Computed values

Within r²SCAN+rVV10, ordered Ga0.25Al0.75Sb (P-43m, no. 215) is found to have a calculated band gap of 0.77 eV. Cd8Te7S (F-43m) was studied in HSE06 hybrid DFT, where its calculated band gap equals 1.30 eV. Within r2SCAN meta-GGA, calcium bismuth vanadium oxide (Ca2BiVO6) (Cmc21, no. 36) is found to have a shear modulus of 32 GPa and a Young's modulus of 82 GPa. Within DFT-LDA, Y2Zr3Ge4 (Pnma) is found to have a bulk modulus of 118 GPa. β-LuAlB4 was studied in r2SCAN meta-GGA, where its volume equals 9.8 Å³ per atom. In experiments on it, the volume is 9.88 Å³/atom (298 K, diffraction). Within HSE06 hybrid DFT, Bi7Zn16AlV8O48 (P1) is found to have a calculated band gap of 3.96 eV. BeTe (F-43m) was studied in HSE06 with spin-orbit coupling where it matters, at 300 K, where its density-of-states mass of the holes in HSE06 equals 0.63 mₑ. erbium platinum sulfide (Er2PtS) (Cmcm, no. 63) was studied in HSE06 hybrid DFT (remark: 4f levels left out), where its calculated band gap equals 0.00 eV. Sc3MgPt2 intermetallic (Pmc21, no. 26) was studied in r2SCAN meta-GGA, where its volume equals 20.0 Å³ per atom. ScMg3 intermetallic (Pm-3m, no. 221) was studied in r2SCAN meta-GGA, where its energy of formation equals -0.03 eV per atom. Within r²SCAN+rVV10, the (102) surface of FeRh5Ga4 (P4/mmm) is found to have a work function of 4.25 eV. Within HSE06+D3, zinc-blende ZnS (F-43m) is found to have a calculated band gap of 3.46 eV. Experiment gives it a band gap of 3.7 eV (sphalerite, 0 K). A (110) slab of MgNi intermetallic (Pm-3m, no. 221) was studied in RPBE (remark: on (110), next to Ni), where its barrier to splitting gaseous CH4 in RPBE equals 1.23 eV and its transition-state energy for splitting CH4 in RPBE equals 1.23 eV. A neutral O vacancy defect in copper manganese oxide (CuMnO3) (P-1, no. 2) was studied in r2SCAN meta-GGA, where its change of the net moment by a vacancy equals 2 μB. Within band alignment in G0W0 (on r²SCAN's bands), the (01-12) surface of CaSnF6 (R-3) is found to have an ionisation energy by G0W0 of 13.36 eV and an electron affinity by G0W0 of 2.71 eV. Within r2SCAN meta-GGA, Ag2HgSnSeS3 (Cm) is found to have a density of 5.79 g/cm³, an energy above competing phases of 7 meV/atom and a cohesive energy of 2.89 eV/atom. Within r2SCAN meta-GGA, a (21-30) slab of barium tin nitride (Ba3SnN) (P63/mmc, no. 194) is found to have a surface energy of 0.47 J/m². platinum telluride (Pt3Te2) (P-3m1, no. 164) was studied in r2SCAN meta-GGA, where its net moment equals 0.00 μB per atom. Within r2SCAN meta-GGA, a neutral Pd vacancy defect in C15 Laves phase BaPd2 (Fd-3m, no. 227) (μ_Pd at the Pd-rich limit) is found to have a defect formation energy of 1.61 eV. actinium indium telluride (Ac2InTe) (Cmcm, no. 63) was studied in r²SCAN+rVV10, where its density equals 7.86 g/cm³ and its cohesive energy equals 4.41 eV/atom. Within r2SCAN meta-GGA, O8 Sb2 Zn3 (C2/c, no. 15) is found to have a bulk modulus of 133 GPa. chalcopyrite BeSiP2 was studied in G0W0 from r²SCAN, where its calculated band gap by G0W0 equals 2.10 eV. Within r2SCAN meta-GGA, a neutral Cd vacancy defect in copper cadmium indium selenide (CuCd2InSe4) (I-42m, no. 121) (μ_Cd at the Cd-rich limit) is found to have a defect formation energy of 2.18 eV. Within r2SCAN meta-GGA, ordered Mg0.2Zn0.8O (Cmc21, no. 36) is found to have a bulk modulus of 144 GPa. FePd2Au (P4/mmm) was studied in r2SCAN meta-GGA, where its density equals 12.80 g/cm³, its energy above competing phases equals -20 meV/atom, its cohesive energy equals 4.23 eV/atom and its states at Fermi level equals 0.38 per eV per atom. The (131) surface of LuCrB4 (Cmmm) (no spin) was studied in r²SCAN+rVV10, where its surface energy equals 2.99 J/m². copper vanadium oxide (Cu3VO6) (Cmc21, no. 36) was studied in r²SCAN+U, where its net moment equals 0.00 μB per atom. Al1 N1 O2 Zn2 (Cmc21, no. 36) was studied in r²SCAN+rVV10 for the defects, against the other code's G0W0 band edges, where its p-type doping limit above G0W0's valence-band top equals 2.49 eV and its n-type doping limit below G0W0's conduction-band bottom equals 0.31 eV. wurtzite-stannite Cu2CdGeS4 was studied in r2SCAN meta-GGA, where its density equals 4.62 g/cm³, its energy above competing phases equals -4 meV/atom and its cohesive energy equals 3.59 eV/atom. When Cu2CdGeS4 (Pmn21) is measured, the density is 4.6 g/cm³ (orthorhombic, calculated from X-ray cell). niobium nitride (Nb3N2) (Immm, no. 71) was studied in r²SCAN+rVV10, where its net moment equals 0.00 μB per atom. Within r2SCAN meta-GGA, a (111) slab of bismuth oxide (Bi13O20) (I23, no. 197) is found to have a surface energy of 0.53 J/m². Within DFT (PBEsol), SrIrIn2 intermetallic (Cmcm, no. 63) is found to have a bulk modulus of 65 GPa.